| Crystal | Symmetry | System | experiment | Theory | Remark | Maximum zone-center phonon frequency (no LO-TO splitting) [cm-1] |
|---|---|---|---|---|---|---|
| trigonal Zn2CuO3 | P3m1 | - | - | SevenNet-0 (machine-learned potential) | without LO-TO splitting | 503 |
| trigonal Al2NP | P3m1 | - | - | optB88-vdW | without LO-TO splitting | 623 |
| β′-ZnCu | - | pressure: 2.5 GPa | - | PET-OMAD-S (machine-learned potential) | without LO-TO splitting | 214 |
| 1T-hafnium diselenide | - | uniaxially strained by +0.8% along [11-20] | - | PET-MAD-S 1.6+D3(BJ) (machine-learned potential) | without LO-TO splitting | 227 |
| B2 iron monoaluminide | - | +2% strain along [001], no Poisson relaxation | - | PBEsol | without LO-TO splitting | 350 |
| cadmium telluride | - | - | highest zone-centre phonon 141 cm⁻¹ (Raman scattering) | Stillinger-Weber (force field) | without LO-TO splitting | 204 |
| orthorhombic iron(II) disulfide | - | +3% equibiaxial strain in (001) | unstrained FeS2 (Pnnm): highest zone-centre phonon 455 cm⁻¹ (Raman scattering) | PBE | without LO-TO splitting | 417 |
| β-Sn3N4 | P63/m | - | - | PET-OMAD-S (machine-learned potential) | without LO-TO splitting | 755 |
| trigonal Ti3SrBa2O9 | P3m1 | - | - | MACE-MPA-0 (machine-learned potential) | without LO-TO splitting | 782 |
| WMoS2Se2 | P3m1 | +2.4% biaxial strain in the (0001) plane | - | GFN1-xTB (tight binding) | without LO-TO splitting | 407 |
| tetragonal PtMn4Fe5 | P4/mmm | - | - | PET-OMat-S (machine-learned potential) | without LO-TO splitting | 265 |
| aluminum nitride | - | uniaxially strained by +0.8% along [0001] | AlN (F-43m): highest zone-centre phonon 646 cm⁻¹ (film, infrared spectroscopic ellipsometry) | MEAM (force field) | without LO-TO splitting | 800 |
| trigonal AlInN2 | P3m1 | +2% strain along [0001], no Poisson relaxation | - | PBE | without LO-TO splitting | 662 |
| 4H-Ge | P63/mmc | +3.6% shear strain between [1-100] and [11-20] | unstrained Ge (Fd-3m): highest zone-centre phonon 301 cm⁻¹ (Raman spectroscopy) | PBE | without LO-TO splitting | 278 |
| L10 FeNi | - | +1.5% equibiaxial strain in (100) | - | SevenNet-l3i5 (machine-learned potential) | without LO-TO splitting | 218 |
| cubic Ti4CN3 | Pm-3m | pressure: 5 GPa | - | PET-MAD-S 1.6 (machine-learned potential) | without LO-TO splitting | 586 |
| orthorhombic Al2NbTi | Cmmm | - | - | PBEsol | without LO-TO splitting | 344 |
| Mg2Hg2Se3Te | P3m1 | - | - | PET-MAD-S 1.6 (machine-learned potential) | without LO-TO splitting | 309 |
| rhombohedral InGaAsBi | R3m | - | - | LDA | without LO-TO splitting | 240 |
| trigonal Cd2SSe | P3m1 | - | - | PBE+D3(BJ) | without LO-TO splitting | 303 |
| In6GaN2As5 | R3m | - | - | PET-MAD-S 1.6 (machine-learned potential) | without LO-TO splitting | 529 |
| Ru6PtNiSi4 | Pm | - | - | PET-OMat-S (machine-learned potential) | without LO-TO splitting | 371 |
| orthorhombic MoW | Cmmm | uniaxially strained by +0.8% along [001] | - | PET-OMat-S (machine-learned potential) | without LO-TO splitting | 236 |
| orthorhombic Pb2Sn2Se3Te | Pmmm | - | - | PET-OMat-S (machine-learned potential) | without LO-TO splitting | 139 |
| hexagonal BeZrSi | P63/mmc | -3% equibiaxial strain in (11-20) | - | PBEsol | without LO-TO splitting | 726 |
| rhombohedral ZrHf | R-3m | - | - | PBE | without LO-TO splitting | 116 |
| tetragonal HgSnS2 | P-4m2 | - | - | PBEsol | without LO-TO splitting | 244 |
| trigonal MgCd3S2Se2 | P3m1 | - | - | RPBE | without LO-TO splitting | 298 |
| trigonal tellurium | P3121 | +1% equibiaxial strain in (0001) | unstrained Te (P3221): highest zone-centre phonon 141 cm⁻¹ (Raman at room temperature) | PBE+D3(BJ) | without LO-TO splitting | 127 |
| cubic TiPb2SiO6 | Fm-3m | - | - | MACE-MPA-0 (machine-learned potential) | without LO-TO splitting | 726 |
| gamma-molybdenum monocarbide | - | uniaxially strained by +0.5% along [0001] | - | PBE | without LO-TO splitting | 587 |
| germanium monosulfide | - | ultrathin sheet | - | PET-OMAD-S (machine-learned potential) | without LO-TO splitting | 332 |